Within SevenNet-l3i5 (machine-learned potential), CaSnC2O6 (R-3, rhombohedral) is found to have a lowest zone-center optical phonon frequency (negative if imaginary) of 38.30 cm-1.
CaMn2P2 (I4/mmm, tetragonal) (spins alternating (100) planes) was studied in SOGGA11, where its magnetic moment equals 0.0 Bohr magnetons per atom.
Within r²SCAN, Pd3CoPtNi7 (Pmm2, orthorhombic) (on the lattice of Fe3CoPtNi7) is found to have an electronic density of states near the Fermi level (within about 0.4 eV) of 1.042 states/eV per atom, a DOS spin polarization near E_F of -72.64 % and a maximum atom-resolved spin moment of 2.038 Bohr magnetons.
Hf3VS4Se4 (P-3m1, trigonal) was studied in r²SCAN+D3(BJ), where its mean atomic volume equals 23 Å^3/atom.
C8H4N2Se2 (P21/c, monoclinic) was studied in GW (G0W0 from r²SCAN), where its calculated bandgap energy equals 4.9 eV.
Within optB86b-vdW, β-InSe (started as P63/mmc) (remark: doubtful: it includes the strain energy of another functional's geometry) is found to have an E_f of -0.5 eV atom⁻¹. Measurements on InSe (R3m) find a formation enthalpy of -118 kJ/mol (at 298 K).
Within PBEsol+D3, Na2CdSTe (P3m1, trigonal) is found to have a compression modulus of 36 GPa.
Within r²SCAN+D3(BJ), TaW2S2Se4 (P3m1) (at 4 GPa) is found to have a dilatation ΔV/V of -6.660 %.
CdZr3O (Cmcm) (on the lattice of MgZr3O) was studied in HSE, where its calculated bandgap energy equals 0.0 eV.
Within r²SCAN, WS3 (Pm-3m, cubic) (+1% uniaxial strain along [111], other dimensions held) is found to have a strain energy per atom of 0.997 meV per atom and a uniaxial normal stress (compression negative) of 1.365 GPa.
KBaHgSb (F-43m) was studied in DFT-LDA, where its calculated bandgap energy equals 0.8 eV.
Within r²SCAN, TiW6Al (R-3m) is found to have a second-order elastic constant C33 of 430.5 GPa, a second-order elastic constant C44 of 81.88 GPa, a Poisson's ratio (Voigt–Reuss–Hill average) of 0.337, a v_L (polycrystal) of 4.971 km/s, a speed of sound (shear waves, polycrystal) of 2.463 km/s and a Debye temperature derived from elastic moduli of 328.8 K.
CoPt2PdSi4 (Pm, monoclinic) was studied in WC (remark: doubtful: it includes the strain energy of another functional's geometry), where its E_f equals -0.7 eV atom⁻¹.
Within GGA-PBEsol, Ca2Ni6GaC (R-3m, rhombohedral) is found to have an electronic density of states near the Fermi level (within about 0.2 eV) of 0.342 states/eV per atom.
Within GGA-PBEsol, PbCdF4 (P4/mmm, tetragonal) (remark: doubtful: two programs disagree under PBEsol) is found to have a speed of sound (shear waves, polycrystal) of 1.837 km/s and a Debye temperature derived from elastic moduli of 250.6 K.
Within GGA-PBEsol, FeNi2 (Pnma, orthorhombic) is found to have a theoretical density of 8.982 g/cm³, an average nearest-neighbor distance of 2.450 angstrom, an a of 4.950 angstrom, a unit-cell parameter b of 3.483 angstrom, a c lattice constant of 7.430 angstrom and a mean bond length between the Ni site and its 12 nearest neighbours of 2.471 angstrom. In the lab, FeNi2 (awaruite, Pm-3m) shows a density of 8.1 g/cm³ (natural mineral, specific gravity, minor Co, S and SiO2).
Within DFT-LDA, Ta5Nb2 (I4/mmm, tetragonal) (-4.5% biaxial strain in the (001) plane) is found to have a calculated bandgap energy of 0.0 eV.
Ni2Cu2InBi (P-6m2) was studied in r²SCAN, where its electronic density of states near the Fermi level (within about 0.2 eV) equals 0.286 states/eV per atom.
V10Ru (C2/m, monoclinic) was studied in MACE-MPA-0 (machine-learned potential) (remark: without LO-TO splitting), where its top zone-centre optical mode equals 269 cm-1.
Within r²SCAN, Al2SSe2 (Cc, monoclinic) (+0.5% uniaxial strain along [001]) is found to have a directionally averaged hole effective mass (harmonic mean) of 1.648 mₑ, a strain energy per atom of 0.133 meV per atom and a uniaxial normal stress (compression negative) of 0.374 GPa.
Within rVV10, C7H5N (Pc, monoclinic) is found to have a mean atomic volume of 10 Å^3/atom. Experiment gives C7H5N (Pc) a volume of 10.72 Å³/atom (135 K, diffraction).
Within rVV10, Pt5Se6Te4 (P-3m1) (+1.5% uniaxial strain along [1-100]) is found to have a mean atomic volume of 24 Å^3/atom.
V2MoZrN4 (P-6m2) was studied in MACE-MPA-0 (machine-learned potential), where its second-order elastic constant C44 equals 138.3 GPa, its Poisson's ratio (Voigt–Reuss–Hill average) equals 0.313, its v_L (polycrystal) equals 8.835 km/s, its speed of sound (shear waves, polycrystal) equals 4.608 km/s and its Debye temperature derived from elastic moduli equals 710.5 K.
La2Pd2Au3 (C2/m) (+0.75% biaxial strain in the (010) plane) was studied in r²SCAN, where its mean atomic volume equals 22 Å^3/atom.